Simulation summary

| crystal | symmetry | case | functional | remark | result | lab value |
|---|---|---|---|---|---|---|
| AgCoNbRh | Pmmm, orthorhombic | ε_biax = +1% in the (001) plane | r2SCAN | - | near-Fermi-level density of states (DOS, window half-width ≈ 0.2 eV) 0.248 states/eV per atom; average Fermi velocity 3.907 10⁵ m/s; energy difference ΔE with respect to the unstrained lattice 2.772 meV atom⁻¹; direction-averaged in-plane stress σip (positive for tension) 3.199 GPa | - |
| CsP₂Re₂ | I4/mmm, tetragonal | - | LDA | - | near-Fermi-level density of states (DOS, window half-width ≈ 0.2 eV) 0.719 states/eV per atom | - |
| ordered Zr₀.₅Ti₀.₅C | Pmmn, orthorhombic | - | PBEsol | - | near-Fermi-level density of states (DOS, window half-width ≈ 0.2 eV) 0.142 states/eV per atom | - |
| Cu₃InO₂ | R3̄m, rhombohedral | P = 10 GPa | r2SCAN | - | near-Fermi-level density of states (DOS, window half-width ≈ 0.2 eV) 0.115 states/eV per atom | - |
| 1T-Te₂Ti | P3̄m1, trigonal | - | LDA | - | near-Fermi-level density of states (DOS, window half-width ≈ 0.2 eV) 0.490 states/eV per atom; average Fermi velocity 4.477 10⁵ m/s | - |
| C₃Hf₅Si₂ | C2/m, monoclinic | P = 3 GPa | r2SCAN | - | near-Fermi-level density of states (DOS, window half-width ≈ 0.2 eV) 0.244 states/eV per atom | - |
| Nb | - | - | rev-vdW-DF2 | - | near-Fermi-level density of states (DOS, window half-width ≈ 0.2 eV) 1.543 states/eV per atom; average Fermi velocity 5.523 10⁵ m/s; orientationally averaged unscreened plasma frequency 9.165 eV; direction-averaged ρλ 3.926 10⁻¹⁶ Ω m² | plasma energy 7.91 eV (from infrared Drude fit, optical), product of resistivity and mean free path 3.7 10⁻¹⁶ Ω m² (the empirical constant of Goodman and Kuhn) |
| B₃N₄Sc | Pmm2, orthorhombic | - | rev-vdW-DF2 | doubtful | near-Fermi-level density of states (DOS, window half-width ≈ 0.2 eV) 0.077 states/eV per atom | - |
| MnV | Pm3̄m, cubic | - | PBEsol | doubtful | near-Fermi-level density of states (DOS, window half-width ≈ 0.2 eV) 0.357 states/eV per atom | - |
| AlB2-type B₂Hf | P6/mmm, hexagonal | - | PBEsol | - | near-Fermi-level density of states (DOS, window half-width ≈ 0.2 eV) 0.093 states/eV per atom | - |
| NiPt | R3̄m, rhombohedral | - | r2SCAN | - | near-Fermi-level density of states (DOS, window half-width ≈ 0.2 eV) 1.096 states/eV per atom; average Fermi velocity 3.744 10⁵ m/s; spin polarisation near the Fermi level -64.07 %; largest atomic spin magnetic moment 0.917 Bohr magnetons | Ni0.5Pt0.5 (alloy, Fm-3m): ordered moment 0.28 μB (for Ni, magnetic diffuse neutron scattering) |
| AgAuMg₂ | Fm3̄m, cubic | - | PBE | - | near-Fermi-level density of states (DOS, window half-width ≈ 0.2 eV) 0.276 states/eV per atom; average Fermi velocity 12.57 10⁵ m/s | - |
| L11 CuNi | - | - | LDA | doubtful | near-Fermi-level density of states (DOS, window half-width ≈ 0.2 eV) 0.848 states/eV per atom; largest atomic spin magnetic moment 0.000 Bohr magnetons | - |
| Pt₂Sb₂Y | I4/mmm, tetragonal | - | PBE | - | near-Fermi-level density of states (DOS, window half-width ≈ 0.2 eV) 0.357 states/eV per atom | - |
| PbS₂Te₂W | P3m1, trigonal | - | LDA | - | near-Fermi-level density of states (DOS, window half-width ≈ 0.2 eV) 0.545 states/eV per atom | - |
| ordered NiSi₀.₂₅Ge₀.₇₅ | Cm, monoclinic | uniaxial strain ε = -1.6% along [100] | optB88-vdW | - | near-Fermi-level density of states (DOS, window half-width ≈ 0.2 eV) 0.372 states/eV per atom | - |
| Ta₂W | P3̄m1, trigonal | - | PBE | - | near-Fermi-level density of states (DOS, window half-width ≈ 0.2 eV) 1.104 states/eV per atom | - |
| SbTi | F4̄3m, cubic | - | SCAN | - | near-Fermi-level density of states (DOS, window half-width ≈ 0.2 eV) 1.236 states/eV per atom; average Fermi velocity 2.365 10⁵ m/s | - |
| FeB-type HfSi | - | ε_biax = -2% in the (001) plane | PBEsol | - | near-Fermi-level density of states (DOS, window half-width ≈ 0.2 eV) 0.242 states/eV per atom | - |
| Ti | P6/mmm, hexagonal | uniaxial strain ε = +0.5% along [112̄0] | PBE | - | near-Fermi-level density of states (DOS, window half-width ≈ 0.2 eV) 0.981 states/eV per atom; average Fermi velocity 2.182 10⁵ m/s; energy difference ΔE with respect to the unstrained lattice 0.206 meV atom⁻¹; uniaxial stress (tension positive) 0.784 GPa | - |
| La2ScTiO6 | P4/mmm | - | PBE | doubtful | near-Fermi-level density of states (DOS, window half-width ≈ 0.2 eV) 0.423 states/eV per atom; spin polarisation near the Fermi level 21.11 % | - |
| N₂TiV | Pmm2, orthorhombic | ε_biax = +1% in the (010) plane | LDA | - | near-Fermi-level density of states (DOS, window half-width ≈ 0.2 eV) 0.771 states/eV per atom; average Fermi velocity 2.177 10⁵ m/s; energy difference ΔE with respect to the unstrained lattice 4.016 meV atom⁻¹; direction-averaged in-plane stress σip (positive for tension) 7.519 GPa | - |
| AsMnPV | P3m1, trigonal | P = 3 GPa | PBEsol | - | near-Fermi-level density of states (DOS, window half-width ≈ 0.2 eV) 0.695 states/eV per atom; average Fermi velocity 2.299 10⁵ m/s; spin polarisation near the Fermi level 4.60 %; largest atomic spin magnetic moment 1.699 Bohr magnetons | - |
| RuPd4AlI2 | - | sheet, +1% biaxial strain in its plane | PBE | - | near-Fermi-level density of states (DOS, window half-width ≈ 0.2 eV) 0.908 states/eV per atom; energy difference ΔE with respect to the unstrained lattice 1.640 meV atom⁻¹; average in-plane stress σ2D (+ tensile, − compressive) 1.142 N/m | - |